Calculations on a (101)-oriented Cd2GeSe4 surface (space group I-42m) (5.2 Å film) with DFT-PBEsol yield an ionization potential of 5.9 eV.
Calculations on a (010)-oriented O3SrTi surface (space group P2_1/m) (3.8 Å film) with DFT-r2SCAN yield an ionization potential of 5.6 eV. As measured, O3SrTi (cubic perovskite, Pm-3m) has an ionisation energy of 7.5 eV ((001) face, photoelectron spectroscopy).
With DFT-HSE06, we obtain for a (100)-oriented ordered Ga0.6Al0.4P surface (space group C2) (17.2 Å film) an ionization potential of 5.2 eV.
Calculations on a (11-20)-oriented LiPSr surface (space group P-6m2) (8.5 Å film) with HISS yield an ionization potential of 3.3 eV.
Calculations on a (11-20)-oriented ClHNiO surface (space group P6_3mc) (8.3 Å film) with DFT-PBEsol yield an ionization potential of 6.0 eV.
Calculations on a (001)-oriented BiGaO3 surface (space group P2_1/c) (7.5 Å film) with DFT-r2SCAN yield an ionization potential of 6.1 eV.
Calculations on a neutral As vacancy (site 3 of 4) in a sheet of SiAs2 (48-atom cell) with HISS yield an ionization potential of 5.9 eV.
Calculations on the (110) surface of Ba4P2O (space group Cmce) (6.5 Å film) with vdW-DF-C09 yield an ionization potential of 1.7 eV.
Calculations on a (11-20)-oriented AlAs2B3P2 surface (space group P3m1) (6.7 Å film) with DFT-HSE06 yield an ionization potential of 5.6 eV.
Calculations on a (100)-oriented CdPb2SeTe2 surface (space group C2/m) (13.0 Å film) with DFT-r2SCAN yield an ionization potential of 4.8 eV.
Calculations on a (11-20)-oriented BInSb2 surface (space group P3m1) (6.1 Å film) with DFT-HSE06 (remark: doubtful: this k-mesh is coarse for a metal) yield an ionization potential of 4.1 eV.
Calculations on the (010) surface of KAuCdS2 (space group P2/c) (10.7 Å film) with SCAN+rVV10 yield an ionization potential of 5.2 eV.
Calculations on a (110)-oriented HfS surface (space group I4_1md) (17.9 Å film) with DFT-r2SCAN yield an ionization potential of 2.9 eV.
With DFT-r2SCAN, we obtain for a (010)-oriented CuSSb surface (space group Pnma) (5.9 Å film) an ionization potential of 5.0 eV.
Calculations on a sheet of LaHCl2 (space group R3m) (1 layer) with HISS+SOC yield an ionization potential of 8.9 eV.
With HISS, we obtain for a (100)-oriented AuRb3Sn4 surface (space group Pmmn) (14.1 Å film) an ionization potential of 3.4 eV.
Calculations on a (11-20)-oriented HfTe surface (space group P-6m2) (7.4 Å film) with DFT-PBEsol yield an ionization potential of 3.8 eV.
Calculations on a (001)-oriented NiO2Sb surface (space group C222_1) (9.8 Å film) with DFT-HSE06 yield an ionization potential of 5.3 eV.
Calculations on a (11-20)-oriented As2BaHf surface (space group R-3m) (4.0 Å film) with HISS+SOC yield an ionization potential of 4.4 eV.
Calculations on a (110)-oriented ordered PbS0.2Te0.8 surface (space group C2/m) (8.5 Å film) with DFT-PBEsol yield an ionization potential of 4.6 eV.
With MS1, we obtain for a (110)-oriented CaSe4Y2 surface (space group Imma) (14.5 Å film) an ionization potential of 5.4 eV.
With HISS+SOC, we obtain for a (001)-oriented AgScTe2 surface (space group P-42_1m) (18.2 Å film) an ionization potential of 5.4 eV.
Calculations on a (010)-oriented ordered Mg0.5Zn0.5O surface (space group Pmc2_1) (11.2 Å film) with WC yield an ionization potential of 5.0 eV.
Calculations on a (10-10)-cut slab of AgCl6Rb2Rh (about 12 Å thick (on the ordered crystal's own axes), with Na for the outermost Rb) with HISS yield an ionization potential of 7.2 eV.
With DFT-r2SCAN, we obtain for a (11-20)-oriented KPZn surface (space group P6_3/mmc) (8.1 Å film) an ionization potential of 3.9 eV.
Calculations on a (110)-oriented PbSSe2Sn2 surface (space group I4/mmm) (5.9 Å film) with DFT-PBEsol yield an ionization potential of 4.1 eV.
With DFT-PBEsol, we obtain for the (010) surface of In5Cl3I2 (space group C2/m) (7.2 Å film) (remark: doubtful: the cell's symmetry or starting geometry may have kept it from a lower structure) an ionization potential of 5.1 eV.
Calculations on a (001)-cut slab of F6GaNb (about 13 Å thick (on the ordered crystal's own axes), with Br for the outermost F) with DFT-r2SCAN yield an ionization potential of 7.5 eV.
Calculations on the (010) surface of SrLaCuTe3 (space group P21/m) (4.4 Å film) with DFT-PBEsol yield an ionization potential of 4.9 eV.
Calculations on the (10-11) surface of BaCa2P2 (space group P-3m1) (10.8 Å film) with DFT-r2SCAN yield an ionization potential of 3.3 eV.
Calculations on the (101) surface of Ge4Si (space group I41/amd) (11.8 Å film, hydrogen-capped) with DFT-r2SCAN yield an ionization potential of 4.5 eV.
With DFT (LDA), we obtain for a (11-20)-oriented Ge4S2SnTe3 surface (space group R3m) (6.1 Å film) an ionization potential of 5.2 eV.